DFT results

We ran r²SCAN on CaHg(CO3)2 (space group R-3) and found that its formation energy is -1.7 eV atom⁻¹.

When the (102) face of Si₄Ta₃Zr₂ (space group P2₁/c) is calculated with r²SCAN, the specific surface energy is 2.4 J m⁻².

We ran a hybrid's calculation of manganese's light (HSE06 ΔSCF on r²SCAN+U's structure, scaled to measurement) on F₈In₂Zn₃ (space group R3̄m) and found that its Eem(Mn²⁺) is 2.041 eV.

When Mn₃₁N₃₂V (space group I4/mmm) is calculated with r²SCAN, the average volume per atom is 9 Å³ per atom.